CdRh₅ (space group P4/mmm, #123), +2.4% [110] uniaxial strain; WC; calculated energy band gap 0.00 eV
Cd₄S₅Te₂Zn₃ (space group R3m, #160), biaxially strained by -0.5% in the (0001) plane; PET-OMat-S+D3(BJ) (machine-learned potential); volume 24.8 A^3/atom
PtS₃Se₅Ti₃ (space group P3m1, #156); rVV10; volume 21.5 A^3/atom
AlAs₄In₄P (space group R3m, #160), -1% [112̄0] uniaxial strain; PBEsol0; volume 25.8 A^3/atom
Cd₂MgO₃SZn (space group Pm, #6), -0.8% [010] uniaxial strain; PBEsol (remark: without LO-TO splitting); highest-frequency Γ mode without LO–TO splitting 521 cm-1
Ni₈PdPt (space group P4/m, #83); r²SCAN; formation energy per atom -0.02 eV per atom
AlO₆RuSr₂ (space group Fm3̄m, #225); r²SCAN (remark: not the ground state; without LO-TO splitting); highest-frequency Γ mode without LO–TO splitting 821 cm-1
As₄HgSr₄Zn₃ (space group P1, #1); PBEsol; volume 25.3 A^3/atom
Ge₂InO₇Sc (space group C2, #5); HSE06; density 4.952 g cm⁻³; average distance from each atom to its closest neighbor 1.808 Å; a 6.633 Å; cell length b 8.772 Å; c 4.932 Å; ∠(a, c) of the conventional cell 102.9 °
InPd₃ (space group Pmm2, #25); PBEsol; νH 0.406; aggregate compressional wave velocity VP 4.300 km/s; shear sound speed (polycrystalline) 1.710 km/s; θD from the mean sound velocity 230.1 K
SrZn2GaSi (space group I4mm), +2.4% uniaxial strain along [100], other dimensions held; PBEsol (remark: without LO-TO splitting); highest-frequency Γ mode without LO–TO splitting 311 cm-1
AlB₄Mo (space group P6/mmm, #191); r²SCAN; formation energy per atom -0.17 eV per atom
As₄NbTa (space group Cm, #8), +3% [001] uniaxial strain, lateral dimensions fixed; PBEsol; calculated energy band gap 0.00 eV
Mo₁₀TaTi (space group C2/m, #12); MACE-MPA-0 (machine-learned potential); Hill shear modulus 107.0 GPa; E_Hill 286.1 GPa; largest normal-mode wavenumber at the simulation cell's Brillouin-zone center 267.0 cm-1; mixing energy relative to TiMo₅ and TaMo₅ in the Cmmm structure -2.113 meV per atom; νH 0.337; aggregate compressional wave velocity VP 6.487 km/s
FeNiP (space group P-62m), +5.4% shear strain between [11-20] and [0001]; MS0; net magnetic moment μ 0.62 Bohr magnetons per atom
Ge₃SiTiV (space group C2, #5); r²SCAN; density 6.524 g cm⁻³; average distance from each atom to its closest neighbor 2.560 Å; a 4.853 Å; cell length b 8.409 Å; c 4.936 Å; ∠(a, c) of the conventional cell 119.4 °
InPt₂Zn (space group Pmmm, #47); PET-OMAD-S (machine-learned potential); formation energy per atom -0.45 eV per atom
Ta3W2Ru (space group P3m1); PET-MAD-S 1.6 (machine-learned potential); formation energy per atom -0.10 eV per atom
Fr2TlInBr6 (space group Fm-3m); PBEsol+D3(BJ)-ATM+SOC; directional harmonic mean hole mass ⟨1/mh*⟩⁻¹ 0.499 m_e; Hill shear modulus 7.78 GPa; E_Hill 20.92 GPa; elastic modulus C11 48.59 GPa; elastic modulus C12 9.41 GPa
Zr2Co (space group I4/mcm); r²SCAN+rVV10; volume 18.2 A^3/atom; vs lab value: volume 18.62 Å³/atom (diffraction)
BaP₂Ta₂ (space group I4/mmm, #139); HSE06; calculated energy band gap 0.00 eV
B1 barium oxide, 4 GPa; PBEsol; calculated energy band gap 1.64 eV; vs lab value: BaO (Fm-3m) at ambient pressure: band gap 4.2 eV (single crystal)
C16 RhZr₂; MS-B86bl; volume 19.9 A^3/atom
EuRhSi (space group P4/nmm, #129); HSE06 (remark: doubtful: it relaxed to a cell whose proportions differ from the given one's by over 8%; without LO-TO splitting); highest-frequency Γ mode without LO–TO splitting 362 cm-1
BeCuGaSe₃ (space group Cm, #8); PBEsol (remark: doubtful); ⟨ε∞⟩ 9.154; directionally averaged long-wavelength refractive index 3.026
CoFeSi₂ (space group P4/mmm, #123); MACE-MPA-0 (machine-learned potential); formation energy per atom -0.52 eV per atom
Hf₃SeTe₅ (space group R3, #146), at the lattice parameters of Ti₃Te₅Se; rMS-RPBEl; calculated energy band gap 0.00 eV
AgPd₅S (space group P4/mmm, #123); optB88-vdW; formation energy per atom -0.13 eV per atom
Fe₅Si (space group Cmmm, #65); HSE06; volume 12.3 A^3/atom
C₃GeMoTi (space group P3m1, #156), biaxially strained by -0.8% in the (0001) plane; r²SCAN; lowest ω_opt(Γ) (< 0 if imaginary) 63.74 cm-1
yttrium(III) selenide (space group C2/c, #15); PBEsol; CBM effective mass 0.34 m_e
CaMnP₂V (space group I4̄m2, #119); r²SCAN+SOC (remark: doubtful); calculated energy band gap 0.00 eV